| Compound | Symmetry | Case | measured | Theory | Remark | Result |
|---|---|---|---|---|---|---|
| Al5BN3P3 | Cm | at 3 GPa | - | GGA-PBEsol | doubtful | density of states within about 0.4 eV of the Fermi level 0.081 states/eV per atom |
| Sr2RuNbO6 | C2/m | -0.8% biaxial strain in the (001) plane | - | GGA-PBEsol | - | density of states within about 0.2 eV of the Fermi level 0.334 states/eV per atom; spin polarisation near the Fermi level -72.29 %; largest spin moment on one atom 0.745 μB; energy relative to the unstrained cell 1.378 meV/atom; mean in-plane stress, positive in tension -2.046 GPa |
| RbCuMnS$_2$ | I$\bar{4}$m2 | (100)-plane biaxial strain: +1%, cell clamped out of plane | - | GGA-PBEsol | - | mean electron effective mass 0.87 m_e |
| SnCSi$_2$O$_8$ | C2 | (001)-plane biaxial strain: -2.25%, cell clamped out of plane | - | GGA-PBE | - | mean electron effective mass 0.64 m_e |
| Cd$_6$S$_5$Se | P3m1 | - | - | GGA-PBE | - | mean electron effective mass 0.11 m_e |
| L12 Pd3Au | Pm-3m | +2% biaxial strain in the (110) plane | - | RPBE | - | density of states within about 0.2 eV of the Fermi level 1.305 states/eV per atom |
| SrPbHf$_2$O$_6$ | Amm2 | - | - | GGA-PBEsol | - | hole mass (harmonic mean over directions) 0.645 m_e |
| magnesium germanium diarsenide | Pna2$_1$ | - | - | MS2 | - | hole mass (harmonic mean over directions) 0.246 m_e |
| Nb4S6SeTe | P3m1 | - | - | PBE+D3(BJ) | - | density 5.394 g/cm³; mean distance to the nearest neighbour 2.502 Å; lattice constant a 3.353 Å; lattice constant c 24.36 Å; mean distance from the Nb site to its 6 nearest neighbours 2.524 Å |
| 4H-carborundum | - | - | band gap = 3.27 eV (4-layer polytype, optical) | vdW-DF-C09 | - | calculated band gap 2.16 eV |
| wurtzite cadmium(II) telluride | P6$_3$mc | - | CdTe (F-43m): volume = 34.01 Å³/atom (diffraction) | r²SCAN | - | volume 35.3 Å³/atom |
| Mo$_2$SSe$_2$Te | P3m1 | uniaxial [0001] strain of -0.75% | - | PBE+D3(BJ) | - | energy relative to the unstrained cell 0.344 meV/atom; uniaxial stress, positive in tension -0.534 GPa |
| VMo$_3$Se$_5$Te$_3$ | P3m1 | - | - | GGA-PBE | - | largest spin moment on one atom 1.194 μB |
| ZrCd$_3$ | I4/mmm | - | - | PET-OMAD-S (machine-learned potential) | - | lowest optical phonon at the zone centre (negative if imaginary) 70.14 cm⁻¹ |
| BaCaSb$_4$O$_{12}$ | P$\bar{3}$1m | - | - | GGA-PBEsol | - | volume 14.6 Å³/atom |
| Ga2PAs | Pm | +1.2% biaxial strain in the (010) plane | - | GGA-PBE | - | mean electron effective mass 0.04 m_e |
| BaMnAsCl | Cm | ε$_{biax}$ = +1.2% in the (001) plane | - | rev-vdW-DF2 | - | net magnetic moment 0.00 μB/atom |
| kesterite Cu$_2$HgSnSe$_4$ | - | ε$_{biax}$ = -2% in the (001) plane | unstrained Cu2HgSnSe4 (tetragonal, I-42m): band gap = 0.17 eV | PBEsol+D3(BJ) | - | calculated band gap 0.00 eV |
| half-Heusler LuNiSb | - | ε$_{biax}$ = +1.2% in the (111) plane | unstrained LuNiSb (F-43m): volume = 20.04 Å³/atom (diffraction) | LDA | - | volume 19.2 Å³/atom |
| InAs | P63/mmc | - | - | GGA-PBE | - | density of states within about 0.2 eV of the Fermi level 0.429 states/eV per atom; mean Fermi velocity 7.370 10⁵ m/s; energy relative to the wurtzite structure 232.6 meV/atom |
| MoSnSi | P3$_2$12 | (0001)-plane biaxial strain: -3%, cell clamped out of plane | - | GGA-PBEsol | - | energy relative to the unstrained cell 38.78 meV/atom; mean in-plane stress, positive in tension -13.93 GPa |
| SbAs$_7$ | Pm | (100)-plane biaxial strain: +1.5%, cell clamped out of plane | - | PBE+D3 | - | density of states within about 0.2 eV of the Fermi level 0.094 states/eV per atom |
| cubic Laves phase HfCo$_2$ | - | uniaxial [001] strain of +2% | unstrained HfCo2 (Fd-3m): volume = 13.68 Å³/atom (diffraction) | GGA-PBE | - | volume 13.7 Å³/atom |
| K$_2$Mn$_2$O$_3$F$_2$ | C2/m | - | - | r²SCAN | - | net magnetic moment 0.89 μB/atom |